{"formula": "CeNi2SiGe", "sg": "I4mm, no. 107", "xc": "DFT (PBE)", "remark": "without LO-TO splitting", "highest Γ-point phonon frequency [1/cm]": 337}
{"formula": "Pt2AuAg", "sg": "C2/m, no. 12", "xc": "EAM (force field)", "remark": "without LO-TO splitting", "highest Γ-point phonon frequency [1/cm]": 189}
{"formula": "WMoO6", "sg": "Pmn2_1, no. 31", "xc": "r2SCAN+rVV10", "remark": "without LO-TO splitting", "highest Γ-point phonon frequency [1/cm]": 1066}
{"formula": "Au5CuSn6", "sg": "C2/m, no. 12", "xc": "DFT (PBEsol)", "remark": "without LO-TO splitting", "highest Γ-point phonon frequency [1/cm]": 205}
{"formula": "TiCuAl4", "sg": "Amm2", "xc": "SevenNet-l3i5 (machine-learned potential)", "remark": "without LO-TO splitting", "highest Γ-point phonon frequency [1/cm]": 331}
{"formula": "BaCd2SbBi", "sg": "P3m1", "xc": "DFT (PBE)", "remark": "without LO-TO splitting", "highest Γ-point phonon frequency [1/cm]": 116}
{"formula": "InCu3O2", "sg": "R-3m, no. 166", "xc": "MACE-MPA-0 (machine-learned potential)", "remark": "without LO-TO splitting", "highest Γ-point phonon frequency [1/cm]": 610}
{"formula": "MoAsF", "sg": "R3m", "xc": "PBE+D3(BJ)", "remark": "without LO-TO splitting", "highest Γ-point phonon frequency [1/cm]": 435}
{"formula": "W2MoSi6", "sg": "C222", "xc": "DFT (PBEsol)", "remark": "without LO-TO splitting", "highest Γ-point phonon frequency [1/cm]": 423}
{"formula": "PdNiSi2", "sg": "Pmn2_1, no. 31", "xc": "SevenNet-0 (machine-learned potential)", "remark": "doubtful: it relaxed to a cell whose proportions differ from the given one's by over 8%; without LO-TO splitting", "highest Γ-point phonon frequency [1/cm]": 372}
{"formula": "Zn5S4Te", "sg": "I-4m2, no. 119", "xc": "DFT-LDA", "remark": "without LO-TO splitting", "highest Γ-point phonon frequency [1/cm]": 327}
{"formula": "B4N3P", "sg": "P3m1, no. 156", "xc": "PET-MAD-S 1.6 (machine-learned potential)", "remark": "without LO-TO splitting", "highest Γ-point phonon frequency [1/cm]": 1156}
{"formula": "HfTa2NbC4", "sg": "C2/m, no. 12", "xc": "DFT (PBEsol)", "remark": "without LO-TO splitting", "highest Γ-point phonon frequency [1/cm]": 689}
{"formula": "TaNbB2", "sg": "Amm2, no. 38", "xc": "DFT (PBEsol)", "remark": "without LO-TO splitting", "highest Γ-point phonon frequency [1/cm]": 623}
{"formula": "Li2ScInO4", "sg": "I-4m2, no. 119", "xc": "DFT (PBEsol)", "remark": "without LO-TO splitting", "highest Γ-point phonon frequency [1/cm]": 575}
{"formula": "GaAlTeO6", "sg": "P-421m", "xc": "SevenNet-l3i5 (machine-learned potential)", "remark": "without LO-TO splitting", "highest Γ-point phonon frequency [1/cm]": 757}
{"formula": "BiSbTe3", "sg": "P2/m, no. 10", "xc": "DFT-LDA", "remark": "without LO-TO splitting", "highest Γ-point phonon frequency [1/cm]": 160, "experimental value": "BiSbTe3 (alloy, R-3m): highest zone-centre phonon = 155.5 cm⁻¹ (Raman)"}
{"formula": "In2SeS", "sg": "Pmn21", "xc": "DFT (PBEsol)", "remark": "without LO-TO splitting", "highest Γ-point phonon frequency [1/cm]": 292}
{"formula": "WMoGe2Si2", "sg": "C2/m", "xc": "PET-OMat-S (machine-learned potential)", "remark": "without LO-TO splitting", "highest Γ-point phonon frequency [1/cm]": 372}
{"formula": "Al2CO", "sg": "R3m", "xc": "DFT (PBEsol)", "remark": "without LO-TO splitting", "highest Γ-point phonon frequency [1/cm]": 767}
{"formula": "MgAl4", "sg": "P-1, no. 2", "xc": "PET-OMAD-S (machine-learned potential)", "remark": "doubtful; without LO-TO splitting", "highest Γ-point phonon frequency [1/cm]": 299}
{"formula": "WSiC2", "sg": "R3m", "xc": "DFT (PBE)", "remark": "without LO-TO splitting", "highest Γ-point phonon frequency [1/cm]": 765}
{"formula": "HfTiN", "sg": "Cmmm, no. 65", "xc": "PET-OMat-S (machine-learned potential)", "remark": "without LO-TO splitting", "highest Γ-point phonon frequency [1/cm]": 574}
{"formula": "Bi3Sb", "sg": "Cm, no. 8", "xc": "PET-OMAD-S (machine-learned potential)", "remark": "without LO-TO splitting", "highest Γ-point phonon frequency [1/cm]": 121}